When a Hg(Ga) center (next to 6 Ga, 2 Hf and 4 Ti) in ordered Hf0.5Ti0.5Ga2 (I-4m2) (1 in 16) is calculated with DFT (PBEsol), the substitutional energy is 0.72 eV.

We ran DFT (PBEsol) on a neutral N(i) center in Zr6CN5 (P2/m) (24-atom cell) and found that its maximum host-atom displacement is 0.209 Å.

We ran PBE+D3 on the (010) surface of Mg4CdO5 (Immm) (8.8 Å film) and found that its ionization potential (IP) is 4.85 eV.

When a W(Re) center in cubic rhenium trioxide (1 in 8) is calculated with DFT (PBE) (remark: doubtful), the substitutional energy is -2.41 eV.

When Cd4Hg2Se5S (P3m1) is calculated with PET-OMat-S (machine-learned potential), the c44 is 13.30 GPa, the maximum zone-centre phonon frequency ω_max of the modelled cell is 254.8 cm⁻¹, the mixing enthalpy with respect to P3m1 Cd2HgS3 and P3m1 Cd2HgSe3 is 0.043 meV per atom, the polycrystalline Poisson's ratio ν (Hill average) is 0.345, the v_L (polycrystal) is 3.295 km s⁻¹ and the transverse elastic wave velocity in the polycrystal is 1.601 km s⁻¹.

When the (010) surface of ZrNb2 (Fmmm) (9.9 Å film) is calculated with r2SCAN+SOC, the work function φ is 4.36 eV.

When a thin film exposing the (100) face of ThAgPO (about 8 Å thick (on the ordered crystal's own axes), with Sn for the outermost Th) is calculated with hybrid DFT (HSE06) (remark: doubtful: this k-mesh is coarse for a metal), the work function φ is 5.11 eV.

We ran MACE-MPA-0 (machine-learned potential) on a neutral O vacancy (4-fold site) in M'-YTaO4 (P2/c) (24-atom cell, from the pure elements) and found that its formation energy E_f is 6.25 eV.

We ran DFT (PBEsol) on a neutral V(Br) center (site 1 of 3) in Na2ZnBr4 (Pnma) (28-atom cell, from the pure elements) and found that its formation energy E_f is 3.45 eV.

When the Na3As-type rubidium antimonide(0001) surface (11.1 Å film) is calculated with PW91, the ionization potential (IP) is 1.20 eV. In the lab, Rb3Sb (P63/mmc) shows an ionisation energy of 2.2 eV (film, effective photoemission threshold of photocathode).

We ran LAK on the trigonal lithium hexafluorozirconate(10-10) surface (8.6 Å film) and found that its electron affinity χ is 1.81 eV.

When a neutral Cd(i) center in ordered CdS0.5Se0.5 (R-3m) (28-atom cell, from the pure elements) is calculated with MACE-MPA-0 (machine-learned potential), the formation energy E_f is 1.18 eV.

When the LaHg2(11-20) surface (P6/mmm) (7.5 Å film) is calculated with revPBE (remark: doubtful: it includes the strain energy of another functional's geometry), the E_surf is 0.63 J/m^2.

We ran DFT (r2SCAN) on Sn3Si8Ge (P31m) and found that its theoretical energy separation between the highest filled and lowest empty states is 0.032 eV.

When ordered Zr0.5Ti0.5Cl4 (P2) is calculated with PBE+D3(BJ), the Voigt–Reuss–Hill shear modulus is 6.84 GPa, the Young's modulus E in the Hill approximation is 17.35 GPa, the maximum zone-centre phonon frequency ω_max of the modelled cell is 439.4 cm⁻¹ and the mixing enthalpy with respect to P2/c TiCl4 and P2/c ZrCl4 is 1.872 meV per atom.

When the CaLa5(010) surface (C2/m) (5.6 Å film) is calculated with DFT (PBE), the density of states N(E) averaged over approximately E_F ± 0.2 eV is 2.169 states/eV per atom.

When ScBiSb2Te6 (Cm) is calculated with r2SCAN+rVV10, the hole eff. mass (directional harmonic avg.) is 0.668 m₀.

We ran GLLB-SC on 4H-silicon carbide and found that its theoretical minimum direct band gap is 4.718 eV. In the lab, SiC (3C, F-43m) shows a smallest direct gap of 5.8 eV (X5v-X1c critical point transition, assigned with band calculation, reflectivity).

When TiS2 (I-42d) is calculated with DFT (PBEsol), the ΔH_f is -1.05 eV atom⁻¹. In the lab, TiS2 (P-3m1) shows a formation enthalpy of -1.406 eV/atom (powder, thermochemical tables of Kubaschewski et al.).

When V6HgGe (Pm-3) is calculated with DFT (PBEsol), the V/N is 13.9 A^3/atom.

We ran HSE06@PBE on a sheet of Sn3S2Se4 (R3) (1 layer) and found that its theoretical band gap E_g is 1.57 eV.

We ran DFT (PBEsol) on the (010) surface of SrLaPd4As4 (C2/m) (4.3 Å film) and found that its E_surf is 0.95 J/m^2.

When a Ga(Sn) center in chalcopyrite-type zinc tin antimonide (1 in 8) is calculated with optB88-vdW (remark: doubtful: it includes the strain energy of another functional's geometry), the substitutional energy is -0.08 eV.

When the (010) surface of Zn2SiO4 (Pbam) (4.7 Å film) is calculated with DFT (LDA), the electron affinity χ is 3.25 eV.